DFT results

## ordered BiSbSe0.25S0.25Te2.5 [P1]
PBEsol+D3(BJ) results
Bi2Sb2SeTe5–Bi2Sb2STe5 mixing energy (Cm endmembers as reference): 0.013 meV per atom

## CoPt [Pmma]
AM05 results
remark: doubtful: it includes the strain energy of another functional's geometry
ΔEf: -0.06 eV per atom
lab value: CoPt (P4/mmm): formation enthalpy = -26.8 kJ/mol (ordered)

## NbO4W [Cmmm], (100) face, 3.5 Å film
r2SCAN results
surface energy σ: 1.49 J/m2

## C2LiMo [R-3m], (11-20) face, 6.1 Å film
r2SCAN results
surface energy σ: 0.97 J/m2

## Al3AsIn3P3Sb2 [P31m]
PET-OMat-S (machine-learned potential) results
volume: 26.9 Å³ per atom

## Rh3Te4 [C2/m], (001) face, 5.9 Å film
PW91 results
WF: 4.81 eV

## PdTe2, (10-10)-oriented slab, about 10 Å thick, with Se for the outermost Te
PBEsol results
WF: 5.29 eV

## rutile HfO2, (100) face, 7.2 Å film
HSE06@PBE results
calculated direct band gap: 5.842 eV
lab value: bulk HfO2 (phase not stated): smallest direct gap = 5.9 eV

## NaCl-type AsY, (001) face, 17.2 Å film
SevenNet-l3i5 (machine-learned potential) results
surface energy σ: 0.63 J/m2

## AlLa2O6Sc [R-3]
MACE-MPA-0+D3(BJ) (machine-learned potential) results
ΔEf: -3.67 eV per atom

## CoP [Pnma]
MACE-MPA-0 (machine-learned potential) results
volume: 11.3 Å³ per atom
lab value: volume = 11.66 Å³/atom (diffraction)

## VW3 [Cmmm], (010) face, 8.9 Å film
r2SCAN results
avg. NN distance rNN: 2.644 Å
slab thickness d between the centres of the outermost atoms: 6.576 Å
shortest interatomic distance: 2.623 Å

## alpha-SSn [Pnma], (010) face, 6.0 Å film
HSE06 results
calculated band gap Eg: 1.32 eV
lab value: bulk SSn (alpha-SSn, orthorhombic Pnma): band gap = 1.05 eV

## ordered Al0.625Ga0.375Te0.375Se0.375S0.25 [Pm]
PBE+D3(BJ) results
electron effective mass m*: 0.48 mₑ

## GeMoSi [I4mm]
PBE results
volume: 14.5 Å³ per atom

## ordered Mg0.5Zn0.5Se [R-3m], (10-10) face, 6.6 Å film
PBEsol results
calculated band gap Eg: 0.29 eV

## α-NaFeO2-type HfN2Sr [R-3m]
HSE06@PBE results
calculated band gap Eg: 1.22 eV

## Ga2B4GeP5 [Cm], close pair
PBEsol results
calculated energy gap between occupied and unoccupied states: 0.000 eV

## zinc-blende InP [F-43m], (110) surface, 10.4 Å film
PBE results
valence band maximum below the vacuum level: 5.19 eV
lab value: ionisation energy = 5.85 eV ((110) face, photoemission)

## HfO4V [Pc]
PBE results
shortest interatomic distance: 1.826 Å

## AlCo2Cu2 [Imm2], (110) face, 8.3 Å film
r2SCAN results
remark: doubtful: it includes the strain energy of another functional's geometry
surface energy σ: 1.65 J/m2

## ordered Ge1.5Si1.5N4 [P-6], C replacing N (C_N) (next to 3 Si), 12.5% C
r2SCAN results
remark: doubtful
net spin magnetization integrated over the cell: 0.111 μ_B
largest local spin magnetic moment μ_spin: 0.051 μ_B

## B4 MgO, (11-20) face, 9.9 Å film
HSE06+D3(BJ) results
valence band maximum below the vacuum level: 6.79 eV
lab value: MgO (Fm-3m): ionisation energy = 9.1 eV (UPS)

## 3R-GaSe, neutral Ga vacancy (V_Ga) (site 2 of 2), 28-atom cell, Ga-rich
PBE+D3(BJ) results
defect formation energy: 2.40 eV

## ordered Sn0.1875Si0.1875Ge0.625 [Imm2], neutral H at an interstitial site (H_i), 32-atom cell
PBE results
largest atomic shift in the host crystal: 0.480 Å

## Cr2Ta [P63/mmc]
PBEsol results
lattice parameter along the a axis: 4.839 Å
c-axis length: 7.965 Å
volumetric mass density: 11.72 g/cm³
avg. NN distance rNN: 2.535 Å
average distance between Ta and its 16 nearest neighbours: 2.874 Å
lab value: a = 4.925, c = 8.062 Å (MgZn2 type (C14), high-temperature form), density = 11.2 g/cm³ (C14)

## GeNiPd [Pmn21], (100) face, 7.8 Å film
PBEsol results
surface energy σ: 1.54 J/m2

## GePb2 [I-4m2], (100) face, 9.3 Å film
r2SCAN results
calculated band gap Eg: 0.00 eV

## Ga2AlAs3 [Cm]
HSE06@PBE results
calculated largest energy gap near the Fermi level: 1.863 eV
calculated energy gap between occupied and unoccupied states: 1.863 eV

## Ba2O16Zr7 [R-3]
RPBE results
calculated largest energy gap near the Fermi level: 3.819 eV
calculated energy gap between occupied and unoccupied states: 3.819 eV

## Co9MoTa2 [R-3m]
r2SCAN results
calculated band gap Eg: 0.00 eV

## Ga3PAsSb [P3m1], (11-20) surface, 4.1 Å film
PBEsol results
CBM depth below vacuum: 3.65 eV